Simulation summary

Experimentally, Co (Fm-3m) has a C12 of 160 GPa (298 K), a C44 of 92 GPa (298 K) and a Poisson's ratio of 0.337 (β (fcc), 298 K). Experimentally, Co (P63/mmc) has a longitudinal speed of sound of 5.73 km/s (298 K) and a transverse speed of sound of 3000 m/s. Experimentally, Co (cubic close-packed (fcc), nanocrystalline, Fm-3m) has an ordered moment of 1.8 μB (film, 21.6 nm, for Co, 300 K, SQUID magnetometry).
Task: estimate the DFT-PBEsol result for cobalt (space group Fm-3m, No. 225).
Answer: elastic constant C12 202.5 GPa, elastic constant C44 171.3 GPa, maximum local spin moment 1.690 μ_B, VRH Poisson's ratio 0.293, longitudinal wave speed c_L in a polycrystal 6.597 km s⁻¹ and transverse wave speed c_T in a polycrystalline solid 3.572 km s⁻¹

In the lab, Ni (Fm-3m) shows a C12 of 147 GPa (fcc, single crystal), a C44 of 123 GPa (single crystal, mean of published measurements) and an ordered moment of 0.6 μB (fcc, for Ni, 0 K, neutron diffraction).
Task: estimate the DFT-PBE result for fcc nickel.
Answer: elastic constant C12 156.8 GPa, elastic constant C44 128.1 GPa and maximum local spin moment 0.675 μ_B

In the lab, Fe (Im-3m) shows a C12 of 146.5 GPa (bcc), a C44 of 117 GPa (298 K, ambient conditions), an ordered moment of 2.2 μB (for Fe, neutron scattering), a Poisson's ratio of 0.28 (welded), a longitudinal speed of sound of 5.96 km/s (bulk (plate) velocity) and a transverse speed of sound of 3.23 km/s (293 K, isotropic solid).
Task: estimate the DFT-PBEsol result for bcc iron (space group Im-3m, No. 229).
Answer: elastic constant C12 175.6 GPa, elastic constant C44 132.1 GPa, maximum local spin moment 2.136 μ_B, VRH Poisson's ratio 0.299, longitudinal wave speed c_L in a polycrystal 6.562 km s⁻¹ and transverse wave speed c_T in a polycrystalline solid 3.515 km s⁻¹